Simulation summary

* Ga3AlP2As2 (R3m), (11-20) slab, film thickness 7.9 Å: PBEsol mean nearest-neighbor separation 2.371 Å, vertical distance between the film's topmost and bottommost nuclei 6.605 Å, smallest interatomic separation 2.321 Å
* CdZn2S2Se (P3m1), (11-20) slab, film thickness 7.9 Å: r²SCAN electron affinity 3.8 eV
* anatase-type zirconium oxide: MACE-MPA-0 (machine-learned potential) average volume per atom 15 Å³ per atom [measured: ZrO2 (P21/c): volume = 11.70 Å³/atom (diffraction)]
* intermetallic Hf2VRh (P4/mmm), (110) slab, film thickness 4.5 Å: CHGNet 0.3.0 (machine-learned potential) surface energy σ 1.3 J m⁻²
* γ-cuprous bromide, Ni incorporated on the Cu sublattice (Ni_Cu), 1 in every 16 substituted: optB88-vdW (remark: doubtful: it includes the strain energy of another functional's geometry) ΔE_sub 1.2 eV
* SnCuO2 (P4mm), sheet, 1 layer: rVV10 (remark: doubtful: the k-mesh, or the interpolation on it, may be too coarse) work function Φ 5.1 eV
* orthorhombic osmium diboride (Pmmn), (100) slab, film thickness 7.2 Å: PBE work function Φ 5.1 eV
* Al3As2Sb (I-4m2), neutral Al antisite on the Sb site (Al_Sb), 30-site supercell: LDA calculated largest spacing between adjacent energy levels near the Fermi level 0.444 eV, calculated HOMO-LUMO energy gap ΔEHL 0.000 eV
* tin germanide SnGe3 (R3m): r²SCAN D(E) averaged from about 0.4 eV below to about 0.4 eV above EF 0.059 states/eV per atom
* Li4Fe4S4Te3Se (P3m1): PBE E_form -0.3 eV/atom
* L12 PdPt3: MACE-MPA-0 (machine-learned potential) E_form 0.0 eV/atom
* Ga4PAsSb2 (Cm), (010) surface, 10.3 Å film: RPBE ionization potential 4.6 eV
* intermetallic PdNi2 (I4/mmm), (101) slab, film thickness 12.9 Å: PBE D(E) averaged from about 0.2 eV below to about 0.2 eV above EF 1.673 states/eV per atom, electron spin polarization in an energy window around EF -77.18 %, maximum site-projected spin moment 0.829 μB
* ZrTiSe4 (P2/m), sheet, 1 layer: LDA (remark: doubtful) D(E) averaged from about 0.2 eV below to about 0.2 eV above EF 0.171 states/eV per atom
* AuInTe2 (P3m1): MACE-MPA-0 (machine-learned potential) (remark: without LO-TO splitting) highest-frequency Γ mode without LO–TO splitting 164 1/cm
* ZrTiGe2Si2 (C2), (100) surface, 4.4 Å film: LDA work function Φ 4.4 eV
* lead hafnate (Pbam), neutral Pb vacancy (V_Pb) (8-fold site), 40-site supercell: HSE06 calculated largest spacing between adjacent energy levels near the Fermi level 3.736 eV, calculated HOMO-LUMO energy gap ΔEHL 0.000 eV [measured: undoped PbHfO3 (perovskite, Pbam): band gap = 3.4 eV (optical measurement)]
* Li4H4SeSO10 (P1): r2SCAN+D4 formation energy referenced to the P21 phases of Li2H2SeO5 and Li2H2SO5 0.750 meV atom⁻¹
* WMoSSe3 (Cm): HSE06@PBE calculated lowest direct band-gap energy E_dir 1.830 eV
* intermetallic PtNi3, (111) film, with a thickness of about 8 Å: PBEsol net spin moment 0.7 μB/atom
* gallium aluminum arsenide Ga2AlAs3 (P21), neutral Ga antisite on the Al site (Ga_Al), 24-site supercell: HSE06@PBE calculated largest spacing between adjacent energy levels near the Fermi level 1.527 eV, calculated HOMO-LUMO energy gap ΔEHL 1.527 eV
* Re2SiGe (P21), (100) slab, film thickness 4.8 Å: PET-OMAD-S (machine-learned potential) surface energy σ 1.8 J m⁻²
* Cu2InAlO4 (C2/m), (010) surface, 6.0 Å film: LDA electron affinity 4.5 eV
* zinc tin phosphide (P-4m2), Ge incorporated on the P sublattice (Ge_P), 1 in every 16 substituted: PBEsol (remark: doubtful: it includes the strain energy of another functional's geometry) ΔE_sub 1.1 eV